Within HSE06, CuAg2SbTe4 (I-42m) is found to have an incompressibility of 41 GPa.
Experiment gives BaF2 (Fm-3m) a thermal conductivity of 0.109 W/(cm K), or 10.9 W/(m K) (single crystal, 305 K). Within PBEsol, frankdicksonite (barium fluoride) (initial structure: fluorite) is found to have a lowest zone-center optical phonon frequency (negative if imaginary) of 180.3 1/cm, an average lattice thermal conductivity at 300 K of 6.268 W/(m·K) and an average κL at 300 K (isotopically pure) of 6.281 W/(m·K).
Within r2SCAN+D3(BJ), Sn2Pd3Ca2 (R3m) is found to have an E_form of -0.74 eV/atom.
Within r2SCAN, SnPt5Si (P4/mmm) is found to have a ρph(300 K) in the ab plane of 21.06 uOhm cm, a phonon contribution to the c-axis resistivity at 300 K of 13.77 uOhm cm, an electron-phonon coupling strength λ of 0.121 and an average distance an electron travels between collisions at 300 K of 25.38 nm.
Within r2SCAN, GaFe2 (I4/mcm) is found to have a calculated band gap Eg of 0.00 eV.
When AlAs (F-43m) is measured, the volume is 22.67 Å³/atom (diffraction). Within MACE-MPA-0 (machine-learned potential), wurtzite AlAs (P63mc) is found to have a volume of 23.5 Å3/atom.
SnCr2MnO6 (R3) was studied in PBEsol (remark: without LO-TO splitting), where its maximum zone-center phonon frequency (no LO-TO splitting) equals 597 1/cm.
MoSnS2Se2 (P3m1) was studied in vdW-DF-cx (remark: doubtful: it includes the strain energy of another functional's geometry), where its E_form equals -0.45 eV/atom.
Within vdW-DF3-opt1, Ba4Zn (I4/m) is found to have a volume of 45.6 Å3/atom.
Within PBE0, AlIn3Sb3As (Cm) is found to have a calculated band gap Eg of 1.26 eV.
Ba3As2P4N8O6 (P-1) (uniaxial strain ε = -2.4% along [001]) was studied in HSE06, where its calculated Eg (direct) equals 5.396 eV, its elastic strain energy equals 3.916 meV per atom and its uniaxial stress σ (positive in tension) equals -3.784 GPa.
W2ZrS5Se (Cm) (+2.25% biaxial strain parallel to (001)) was studied in optPBE-vdW (remark: doubtful), where its elastic strain energy equals 6.010 meV per atom.